[HSE06@PBE] orthorhombic GeSiO4 (space group Cmmm): calculated energy band gap = 5.05 eV
[DFT (PBEsol)] tetragonal Sr3Co2O5Br2 (space group I4/mmm): calculated energy band gap = 0.00 eV
[hybrid DFT (HSE06)] orthorhombic GeS (space group Pnma), keeping the GeSe lattice: calculated energy band gap = 2.09 eV; vs experiment: unstrained GeS (orthorhombic layered, Pnma): band gap 1.69 eV (80 K, optical absorption)
[HSE06@PBE] BiF5 (space group I4/m): calculated energy band gap = 3.94 eV